Calculated properties

Compound, Space group, System, Method, Theoretical bandgap [eV], measured
R8 elemental tin, -, -, DFT (LDA), 0.00, "Sn (α): band gap 0.0 eV (0 K, direct)"
TaAl, P4/mmm, -, SCAN, 0.00, "TaAl (phase not stated): band gap 0 eV (metallic, no gap)"
magnesium monoxide (MgO), -, "slab model of the (110) surface, about 10 Å thick", DFT-PBE, 2.08, -
(010) Mg3Cu5 surface, Amm2, 17.9 Å film, DFT (LDA), 0.00, -
(110) TaTiC2 surface, P4/mmm, 6.6 Å film, revPBE, 0.00, -
ordered Ga0.5In1.5O3, R3, -, DFT-PBEsol, 1.31, -
MoSSe, C2/m, "freestanding sheet, 2 layers", HSE06@PBE, 1.66, "MoSSe (P3m1): optical gap 1.78 eV (film, 1 layer, 0 K, photoluminescence of the neutral exciton)"
1T-hafnium(IV) sulfide, -, "freestanding sheet, 3 layers", HSE06@PBE, 2.02, "bulk HfS2 (1T layered, P-3m1): band gap 2.0 eV"
wurtzite ZnS, P63mc, "(11-20) surface, 7.6 Å film", HSE06@PBE, 3.93, "bulk ZnS (2H, P63mc): band gap 3.91 eV (2 K, gap at Gamma)"
IrNiGe2, Pmn21, "(100) surface, 5.4 Å film", DFT-PBE, 0.00, -
TiNb2TaAl8, Cm, -, DFT-PBEsol, 0.00, -
In2AlP3, P3m1, "(11-20) surface, 6.2 Å film", hybrid DFT (HSE06), 1.37, -